Calculated properties

Within r²SCAN, CrB-type HfAl is found to have a ρ of 9.091 g/cc, a mean nearest-neighbour (NN) spacing of 2.745 Å, a unit-cell parameter a of 3.237 Å, a unit cell dimension b of 10.83 Å, a c-axis lattice parameter of 4.284 Å and an average Al-site bond length (9 nearest neighbors) of 2.844 Å. When HfAl (Cmcm) is measured, the density is 9.07 g/cm³ (Bf type, powder, X-ray density from cell) and a = 3.253, b = 10.822, c = 4.28 Å (on the paper's own axes).
Y2Ag3 (I4/mmm) was studied in r²SCAN, where its ρ equals 7.456 g/cc, its mean nearest-neighbour (NN) spacing equals 3.039 Å, its unit-cell parameter a equals 3.669 Å, its c-axis lattice parameter equals 16.59 Å and its average Y-site bond length (14 nearest neighbors) equals 3.302 Å.
Within r²SCAN, Hf4SiC2S (P-6m2) is found to have a ρ of 10.91 g/cc, a mean nearest-neighbour (NN) spacing of 2.392 Å, a unit-cell parameter a of 3.326 Å, a c-axis lattice parameter of 12.68 Å and an average Hf-site bond length (3 nearest neighbors) of 2.283 Å.
Mo2RuNi (Cmmm) was studied in r²SCAN, where its ρ equals 10.57 g/cc, its mean nearest-neighbour (NN) spacing equals 2.676 Å, its unit-cell parameter a equals 5.351 Å, its unit cell dimension b equals 7.577 Å, its c-axis lattice parameter equals 2.724 Å and its average Ru-site bond length (12 nearest neighbors) equals 2.693 Å.
Within r²SCAN, Co2MnAl (P4/mmm) is found to have a ρ of 7.304 g/cc, a mean nearest-neighbour (NN) spacing of 2.453 Å, a unit-cell parameter a of 3.991 Å, a c-axis lattice parameter of 2.852 Å and an average Mn-site bond length (8 nearest neighbors) of 2.453 Å.
CaSc2Ru (P4/mmm) was studied in r²SCAN, where its ρ equals 3.987 g/cc, its mean nearest-neighbour (NN) spacing equals 2.886 Å, its unit-cell parameter a equals 3.269 Å, its c-axis lattice parameter equals 9.006 Å and its average Sc-site bond length (9 nearest neighbors) equals 3.014 Å.
Within r2SCAN+rVV10, Re2S2SeTe (P3m1) is found to have a ρ of 9.149 g/cc, a mean nearest-neighbour (NN) spacing of 2.470 Å, a unit-cell parameter a of 3.184 Å, a c-axis lattice parameter of 13.30 Å and a mean first-shell distance ⟨R⟩ for the Re site of 2.432 Å.
Within r²SCAN, Zr3IrAu2Zn3 (P-62m) is found to have a ρ of 11.10 g/cc, a mean nearest-neighbour (NN) spacing of 2.710 Å, a unit-cell parameter a of 7.506 Å, a c-axis lattice parameter of 3.236 Å and an average Au-site bond length (9 nearest neighbors) of 2.823 Å.
Within r2SCAN+rVV10, Hf2TaSe2Te4 (P3m1) is found to have a ρ of 8.070 g/cc, a mean nearest-neighbour (NN) spacing of 2.780 Å, a unit-cell parameter a of 3.795 Å, a c-axis lattice parameter of 19.90 Å and an average Ta-site bond length (6 nearest neighbors) of 2.808 Å.
Within r²SCAN, Nb3Rh (Fm-3m) is found to have a ρ of 9.478 g/cc, a mean nearest-neighbour (NN) spacing of 2.790 Å, a unit-cell parameter a of 6.443 Å and an average Rh-site bond length (8 nearest neighbors) of 2.790 Å.
Within r²SCAN, Mg5PdAl (P4/mmm) is found to have a ρ of 2.971 g/cc, a mean nearest-neighbour (NN) spacing of 2.793 Å, a unit-cell parameter a of 4.495 Å, a c-axis lattice parameter of 7.052 Å and an average Al-site bond length (12 nearest neighbors) of 3.080 Å.
Within r²SCAN, Ga3AlSbP3 (Pm) is found to have a ρ of 4.202 g/cc, a mean nearest-neighbour (NN) spacing of 2.395 Å, a unit-cell parameter a of 6.538 Å, a unit cell dimension b of 3.965 Å, a c-axis lattice parameter of 6.873 Å and a ∠(a, c) of the conventional cell of 90.01 °.